hcp cadmium was studied in r²SCAN+D3(BJ), where its electronic DOS in a window of about ±0.4 eV centered on the Fermi energy equals 0.216 states/eV per atom.
Within PBE, YInN2 (R-3m, no. 166) (remark: doubtful: it includes the strain energy of another functional's geometry) is found to have a formation energy from the elements of -0.70 eV per atom.
Within PBEsol+D3(BJ)+SOC, MgCdHg2Te4 (Pm) (1 + 1 superlattice) (remark: doubtful: it includes the strain energy of another functional's geometry) is found to have a formation energy from the elements of -0.26 eV per atom.
Within PET-OMat-S (machine-learned potential), TiVMo2N4 (P-6m2, no. 187) (superlattice, 1/1 stacking) is found to have a volume of 9.7 Å^3/atom.
A sheet of TaSTe (two layers, turned 180°, S over S) was studied in LDA, where its electronic DOS in a window of about ±0.2 eV centered on the Fermi energy equals 0.681 states/eV per atom.
Within PBEsol, YNiIr (Pma2, no. 28) (superlattice, 2/2 stacking) is found to have an average distance between Ni and its 6 nearest neighbours of 2.556 Å.
Within LDA, CoNi3Al4Si4 (Cm, no. 8) (superlattice, 2/2 stacking) is found to have a volume of 13.4 Å^3/atom.
Within PBE+D3(BJ), a sheet of HfSeTe (two layers, parallel, Te over Hf) (remark: doubtful) is found to have a vacuum work function of 4.83 eV.
Within vdW-DF-cx, FeCoPdPtB4 (Pm, no. 6) (superlattice, 1/1 stacking) is found to have an electronic DOS in a window of about ±0.4 eV centered on the Fermi energy of 0.310 states/eV per atom.
Within LDA, TaCo2Al (P4/mmm, no. 123) (remark: doubtful: it includes the strain energy of another functional's geometry) is found to have a formation energy from the elements of -0.40 eV per atom.
Within PBE, FeRuCo2Ni2 (Pm, no. 6) (superlattice, 1/1 stacking) is found to have a theoretical density of 9.372 g/cc, an average nearest-neighbour interatomic distance of 2.507 Å, a lattice constant a of 4.405 Å, a lattice constant b of 2.538 Å, a c lattice constant of 6.216 Å and a β (conventional cell) of 90.02 °.
InGaSb2 (P3m1, no. 156) (superlattice, 3/3 stacking) was studied in PBEsol, where its calculated electronic band gap equals 0.00 eV. In experiments on Ga0.5In0.5Sb (alloy, F-43m), the band gap is 0.34 eV.
Al2AsP (R3m, no. 160) (superlattice, 1/1 stacking) was studied in SevenNet-0 (machine-learned potential), where its Debye temperature derived from elastic moduli equals 411.8 K.
Within PBE+D3(BJ), a sheet of Sb2Se2Te (two layers, parallel, Se over Se) (remark: doubtful) is found to have a CBM depth below vacuum of 4.22 eV.
Si3CSn2 (Cm, no. 8) was studied in MACE-MPA-0 (machine-learned potential), where its formation energy from the elements equals 0.23 eV per atom.
Within PBE+U, MnFeS2O8 (Amm2, no. 38) (superlattice, 2/2 stacking) is found to have a volume of 12.0 Å^3/atom.
ZrNbCN (P4mm, no. 99) (superlattice, 2/2 stacking) was studied in PET-OMAD-S (machine-learned potential), where its formation energy from the elements equals -1.21 eV per atom.
A freestanding sheet of WSSe (parallel-stacked bilayer, S on top of Se) was studied in PBE+D3(BJ) (remark: doubtful), where its ionization potential equals 4.36 eV.
A freestanding sheet of TaS2 (tantalum disulfide) (2L, parallel orientation, S eclipsing S) was studied in PBE+rVV10L, where its electronic DOS in a window of about ±0.2 eV centered on the Fermi energy equals 0.745 states/eV per atom.
diamond cubic silicon was studied in Tersoff (force field), where its volume equals 20.0 Å^3/atom. In experiments on it, the volume is 20.02 Å³/atom (298 K, diffraction).
HfTiO4 (hafnium titanate) (P-4m2, no. 115) was studied in PBEsol (remark: doubtful), where its direction-averaged hole mass mh (harmonic mean) equals 1.120 m0.
Within PBE+D3(BJ), a sheet of Ta2SiS2 (two layers, parallel, S over Si) is found to have a vacuum work function of 5.09 eV.
Within SevenNet-l3i5 (machine-learned potential), MnNiSTe (P3m1, no. 156) (remark: doubtful: it relaxed to a cell whose proportions differ from the given one's by over 8%) is found to have a formation energy from the elements of -0.20 eV per atom.
Within PBEsol, W3Mo (P2/m, no. 10) is found to have a formation energy from the elements of 0.00 eV per atom.